DFT results

Q: What does RPBE give for tetragonal ZrCo2Si2 (space group I4/mmm) (compare: elements)?
A: The RPBE band gap is 0.00 eV.

Q: What does r2SCAN give for rhombohedral NaBiTi2O6 (space group R3)?
A: The magnetization M is 0.00 μB per atom.

Q: What does r2SCAN give for tetragonal Mn5SiB2 (space group I4/mcm)?
A: The G-modulus is 135 GPa and the modulus of elasticity in tension is 317 GPa.

Task: estimate the r²SCAN+rVV10 result for a (0 2 1)-oriented surface of monoclinic CdBiP (space group C2).
Answer: surface energy 0.60 J/m²

Q: What does r2SCAN give for orthorhombic BaCuScS3 (space group Cmcm)?
A: The magnetization M is 0.00 μB per atom.

Q: What does r2SCAN give for a (11-24)-oriented surface of hexagonal SrCuBi (space group P6_3/mmc)?
A: The VBM depth below vacuum is 3.55 eV.

Q: What does r2SCAN give for monoclinic AlCrCl6 (space group C2)?
A: The calculated density is 2.58 g/cm^3, the ΔE vs. competing phases is -2 meV per atom and the E_coh is 3.50 eV/atom.

Task: estimate the r2SCAN result for trigonal Ba5V5O14 (space group P-3m1).
Answer: calculated smallest direct gap 0.31 eV

Task: estimate the r2SCAN result for hexagonal NiSc3AlS7 (space group P6_3).
Answer: magnetization M 0.00 μB per atom

Task: estimate the HSE06 result for double perovskite NaLa2OsO6.
Answer: magnetization M 0.00 μB per atom

Q: What does r2SCAN give for rhombohedral AlSiTe (space group R-3m)?
A: The calculated density is 3.61 g/cm^3, the ΔE vs. competing phases is 1 meV per atom and the E_coh is 3.82 eV/atom.

Q: What does r²SCAN+rVV10 give for monoclinic Na2GeS3 (space group P2_1/c)?
A: The calculated E_gap is 3.04 eV.

Task: estimate the r²SCAN+rVV10 result for tetragonal PbNdO (space group P4/nmm).
Answer: cell volume per atom 22.7 Å^3/atom

Q: What does r2SCAN give for rhombohedral Sr5Al9 (space group R-3m)?
A: The K0 is 46 GPa.

Q: What does r²SCAN+DMFT at 600 K with a fixed double counting give for tetragonal Co4Pt (space group I4/m)?
A: The relative DMFT spectral weight of the magnetic ions at the poorer gap edge (taken as 0 for no gap or a gap set by a wide band) is 0.00 %.

Q: What does r2SCAN give for orthorhombic MgCrO4 (space group Cmcm)?
A: The cell volume per atom is 12.1 Å^3/atom.
When MgCrO4 (Cmcm) is measured, the volume is 11.78 Å³/atom (diffraction).

Task: estimate the r2SCAN result for CrB-type VB.
Answer: magnetization M 0.00 μB per atom

Task: estimate the r²SCAN+U result for rhombohedral Mg8Mn3O11 (space group R-3m).
Answer: calculated density 4.14 g/cm^3 and ΔE vs. competing phases 14 meV per atom

Q: What does r²SCAN+U give for orthorhombic Ni2FeO2(BO3) (space group Pbam)?
A: The largest atomic magnetic moment is 3.96 Bohr magnetons, the μ0M is 0.41 T and the magnetic energy difference ΔE = E_other − EFM (lowest-energy other order) is -46 meV per magnetic atom.

Q: What does HSE06 give for orthorhombic CaSi6N8 (space group Imm2)?
A: The calculated E_gap is 4.44 eV.

Q: What does r²SCAN+rVV10 give for Rb2LiNbSe4 (space group Fddd)?
A: The cell volume per atom is 31.6 Å^3/atom.

Q: What does r2SCAN give for hexagonal V2Cu3Sb4 (space group P6_3/mmc)?
A: The magnetization M is 0.00 μB per atom.

Task: estimate the r²SCAN+rVV10 result for rhombohedral YI3 (space group R-3).
Answer: magnetization M 0.00 μB per atom

Q: What does r²SCAN+rVV10 give for a (2 0 -1)-oriented surface of monoclinic TeBr (space group C2/m)?
A: The surface energy is 0.15 J/m².

Task: estimate the GW (G0W0 from HSE06) result for tetragonal Ca3BN3 (space group P4/mmm).
Answer: calculated E_gap 1.86 eV

Q: What does r²SCAN+U give for monoclinic Fe2TiO5 (space group C2/c)?
A: The K0 is 205 GPa.

Task: estimate the r2SCAN result for orthorhombic La3PSe2 (space group Immm).
Answer: formation enthalpy -2.17 eV/atom

Task: estimate the r2SCAN result for the (103) surface of SrWN3 (space group P21/c) (remark: perhaps lowered by a distortion).
Answer: surface energy 1.00 J/m²

Task: estimate the r²SCAN+U result for HoFeO3 (space group Pnma).
Answer: formation enthalpy -2.91 eV/atom
When HoFeO3 (Pnma) is measured, the formation enthalpy is -2.828 eV/atom (298.15 K, solid-state electrochemical cells and DSC).

Q: What does r2SCAN give for orthorhombic Ba2HgS3 (space group Pnma)?
A: The calculated density is 5.55 g/cm^3, the ΔE vs. competing phases is 4 meV per atom and the E_coh is 3.97 eV/atom.
Experiment gives it a density of 5.65 g/cm³ (orthorhombic, X-ray density).

Task: estimate the HSE06 result for tetragonal CdSb2 (space group I4_122).
Answer: calculated smallest direct gap 0.68 eV

Q: What does r2SCAN give for the (021) surface of Mn5Fe3 (space group Cmmm)?
A: The surface energy is 2.12 J/m².